| Crystal | Space group | Case | experiment | Method | Remark | Result |
|---|---|---|---|---|---|---|
| FePS3 | C2/m | +2.25% biaxial strain in the (001) plane, other dimensions held | - | LDA | - | magnetic moment 0.80 μB per atom |
| HfZrTiN3 | Imm2 | -0.8% biaxial strain in the (001) plane | - | PBE | - | density of states within about 0.2 eV of the Fermi level 0.391 states/eV per atom; energy relative to the unstrained cell 2.399 meV/atom; mean in-plane stress, positive in tension -4.159 GPa |
| RuIr3O8 | R-3 | +3% biaxial strain in the (11-20) plane | - | PBE | doubtful | density of states within about 0.4 eV of the Fermi level 0.629 states/eV per atom |
| MnCr2CoGe2 | P3m1 | - | - | PBEsol | not the ground state | magnetic moment 0.70 μB per atom |
| TiNbO4 | Cmmm | - | - | MACE-MPA-0 (machine-learned potential) | - | volume 11.5 Å³ per atom |
| Cd5S4Se | R3m | - | - | r2SCAN | - | hole mass (harmonic mean over directions) 0.401 m_e |
| GaSbP6 | R3m | +1% biaxial strain in the (0001) plane | - | PBEsol | - | calculated band gap 0.00 eV |
| CSi5 | P-3m1 | - | - | PET-OMAD-S (machine-learned potential) | - | volume 16.5 Å³ per atom |
| 4H-silicon carbide | - | - | - | PBEsol | - | energy relative to the R3m structure -0.99 meV/atom |
| Mg6S3Se2Te | Cm | - | - | r2SCAN | - | calculated smallest direct gap 2.682 eV |
| mercury telluride | P3221 | +1% biaxial strain in the (0001) plane, other dimensions held | - | r2SCAN | - | lowest optical phonon at the zone centre (negative if imaginary) 21.27 cm⁻¹ |
| GeSiO4 | P21/c | - | - | GW (G0W0 from PBEsol) | - | calculated band gap 5.51 eV |
| Cd3PBi | P3m1 | at 2 GPa | - | PBEsol | - | density of states within about 0.2 eV of the Fermi level 0.313 states/eV per atom |
| ζ-Nb4C3 | - | -0.5% uniaxial strain along [11-20] | - | PBEsol | doubtful: the cells may differ in a second way, such as a distortion that only some of them made, so their differences needn't come from the stated change | volume 12.2 Å³ per atom |
| WMoTe4 | Pm | - | - | rVV10 | - | volume 26.9 Å³ per atom |
| rock-salt BaTe | Fm-3m | -1.2% uniaxial strain along [001] | unstrained BaTe (Fm-3m): volume 42.62 Å³/atom (diffraction) | PBE | - | volume 44.1 Å³ per atom |